Simulation summary

formula & space group & case & functional & remark & result & measured \\
\hline
MoCrC$_{2}$ & P6$_{3}$/mmc, No. 194 & - & PET-OMat-S (machine-learned potential) & - & bulk modulus 349 GPa & - \\
Mg$_{3}$ZnO$_{4}$ & P3m1, No. 156 & - & r²SCAN & - & volume 12 Å³ per atom & - \\
chalcopyrite ZnSiP$_{2}$ & - & - & r²SCAN & - & calculated band gap 1.6 eV & band gap 2.07 eV (chalcopyrite, pseudodirect) \\
SnSeTe & P$\bar{3}$m1, No. 164 & - & PBE+D3(BJ) & - & density 6.365 g/cm³; mean distance to the nearest neighbour 2.872 Å; lattice constant a 3.946 Å; lattice constant c 12.59 Å; mean distance from the Sn site to its 6 nearest neighbours 3.005 Å & - \\
Bi$_{2}$SeTe$_{2}$ & - & nanosheet & r²SCAN & doubtful & ionization energy 6.2 eV & - \\
BeCdSeS & Pmm2, No. 25 & - & DFT-LDA & - & electron effective mass 0.19 electron masses & - \\
BaB$_{6}$ & Pm$\bar{3}$m, No. 221 & (110) plane strained biaxially by -3.6%, remaining dimensions unchanged & PBE+D3(BJ) & without LO-TO splitting & highest zone-center phonon 1239 cm⁻¹ & - \\
As$_{3}$N$_{5}$ & Imm2, No. 44 & +2.4% equibiaxial strain in (100) & PBEsol+D3(BJ) & - & calculated smallest direct gap 1.609 eV & - \\
anti-K2NiF4-type Ca$_{4}$Sb$_{2}$O & - & -1% equibiaxial strain in (001) & PBE+D4 & - & energy relative to the unstrained cell 1.827 meV/atom; mean in-plane stress, positive in tension -1.215 GPa & - \\
Mg$_{2}$PtAg & P4/mmm, No. 123 & - & GGA-PBEsol & - & lattice constant a 3.057 Å; lattice constant c 7.080 Å; density 8.822 g/cm³; mean distance to the nearest neighbour 2.754 Å; shortest distance from Mg to its first shell of neighbours 2.712 Å; longest distance from Mg to its first shell of neighbours 3.276 Å & - \\
cubic PbZrO$_{3}$ & - & - & GGA-PBE & - & volume 15 Å³ per atom & PbZrO3 (Pbam): volume 14.25 Å³/atom (300 K, diffraction) \\
Pb$_{4}$Sb$_{2}$O & I4/mmm, No. 139 & - & GGA-PBE & - & calculated band gap 0.0 eV & - \\
ScInN$_{2}$ & R$\bar{3}$m, No. 166 & +0.75% equibiaxial strain in (0001) & GGA-PBEsol & - & strain normal to the (0001) plane -0.428 % & - \\
L10 FePt & - & - & MS2 & - & density of states within about 0.2 eV of the Fermi level 0.600 states/eV per atom; mean Fermi velocity 5.566 10⁵ m/s; spin polarisation near the Fermi level -39.31 %; largest spin moment on one atom 3.053 μB & ordered moment 2.8 μB (for Fe, by neutron diffraction, on a bulk sample) \\
AgInCl₄ & C2/m, No. 12 & +1.5% biaxial strain parallel to (100) & PET-OMAD-S+D3(BJ) (machine-learned potential) & - & volume 24 Å³ per atom & - \\
NiMn & R$\bar{3}$m, No. 166 & +3% equibiaxial strain in (0001) & DFT-LDA & - & lattice constant a 2.472 Å; lattice constant c 11.85 Å; density 9.025 g/cm³; mean distance to the nearest neighbour 2.437 Å; shortest distance from Mn to its first shell of neighbours 2.437 Å; longest distance from Mn to its first shell of neighbours 2.472 Å & - \\